Calculated properties

Compound	Symmetry	Case	Theory	Remark	Result	measured
La5Te3	Pnma	(011) surface	r²SCAN	-	WF 2.97 eV	-
Sr2TmNbO6	Imm2	(010) surface	r2SCAN+rVV10	from the mean of two faces 0.7 eV apart; about 1.1 eV more on a face of like energy; the crystal distorts in a learned potential; 4f levels left out	E_vac − E_CBM (semilocal DFT) 1.64 eV; semi-local DFT ionization potential (IP) 5.20 eV	-
Y₂RuO₆ (10-4)	P2₁/c, no. 14	-	r2SCAN+rVV10	-	E_surf 0.93 J/m2	-
Zr₂BeSi (012)	P2₁/m, no. 11	-	r²SCAN	-	E_surf 1.99 J/m2	-
Sc5Al	Cmmm	(010) surface	RPBE	-	ΔE_H (RPBE) -0.80 eV; ΔE_S (RPBE) -3.74 eV; RPBE adsorption energy difference E_ads(H) − E_ads(S) 2.95 eV	-
Y₂Ni₁₂As₇ (10-10)	P-6, no. 174	NM calculation	r2SCAN+rVV10	-	E_surf 1.34 J/m2	-
Ga3AlN4	Cm	-	r2SCANh	-	net magnetic moment μ 0.00 μ_B/atom	-
Sr2CaWO6	P21/c	(11-1) surface	r²SCAN	-	E_surf 1.13 J/m2	-
Ag2Ga2SeS3	C2	Na on Ga's site	the study of a defect (r2SCAN, against HSE06's band edges)	-	defect formation energy at mid-gap under the most favorable growth conditions 1.76 eV; formation energy of the defect on its preferred site (Fermi level at midgap, most favourable chemical potentials) 1.76 eV	-
CuAs2O6	C2/m	-	r²SCAN	-	volume per atom 9.9 Å^3/atom	-
Fe₂Co₃Ga	P-3m1, no. 164	-	r²SCAN	-	shear elastic modulus 112 GPa; elastic modulus (E) 285 GPa	-
ordered Ag₂In₀.₁₂₅Al₀.₈₇₅BO₄	I-4, no. 82	-	evGW0	-	theoretical energy band gap 2.59 eV	-
YCrSbO₆	P-31c, no. 163	-	r2SCAN+U	-	largest atomic magnetic moment 1.74 μB; saturation magnetic polarisation J_s 0.21 T; lowest energy among non-FM spin configurations, referenced to FM 1 meV per magnetic atom	-
CaMgO₂	Pnma, no. 62	-	r²SCAN	-	bulk elastic modulus 127 GPa	-
Na₄SnSe₄	P-42₁c, no. 114	-	r²SCAN	-	bulk elastic modulus 22 GPa	-
C₄O₂S₄	P2₁/c, no. 14	interstitial H	the study of a defect in DD-RSH-CAM (with r2SCAN+rVV10's lattice and size correction)	-	DD-RSH-CAM acceptor transition level of the defect relative to the valence band maximum 2.18 eV; deepest defect level from the nearest band edge (DD-RSH-CAM) 2.18 eV; DD-RSH-CAM donor ionization energy of interstitial hydrogen (level below E_C) 2.62 eV; E_f(H_i⁺) at the VBM (DD-RSH-CAM, relative to H₂ gas) -0.60 eV	-
Ti₂Pd₉Sb	P4/mmm, no. 123	-	r²SCAN	-	net magnetic moment μ 0.00 μ_B/atom	-
TiAu2	I4/mmm	no spin	r²SCAN	-	volume per atom 16.8 Å^3/atom	TiAu2 (I4/mmm): volume = 16.74 Å³/atom (diffraction)
β-InSe	P6₃/mmc, no. 194	Ga substituting for Se	the study of a defect in DD-RSH-CAM (with r2SCAN+rVV10's lattice and size correction)	-	depth of the defect donor level below the conduction band edge (DD-RSH-CAM functional) 0.43 eV; DD-RSH-CAM acceptor transition level of the defect relative to the valence band maximum 1.39 eV; deepest defect level from the nearest band edge (DD-RSH-CAM) 0.43 eV	-
Hg2CdTe2Se	Cmc21	interstitial Li	a hydrogen-like model (on r2SCAN+rVV10's band mass)	a hydrogen-like estimate	donor transition level below the conduction band minimum 0.00 eV; deepest defect level measured from the nearest band edge 0.00 eV	-
Cu3PSe4	Pmn21	(010) surface	r²SCAN	-	E_surf 0.23 J/m2	-
alpha-PbBiVO₅	-	-	HSE	-	theoretical direct band gap 4.06 eV; theoretical E_g^SOC 3.82 eV	-
LiSc₂O₃	Cmmm, no. 65	-	r²SCAN	-	volume per atom 10.2 Å^3/atom	-
HfZrCoAs	P2₁/m, no. 11	-	r²SCAN	-	volume per atom 17.4 Å^3/atom	-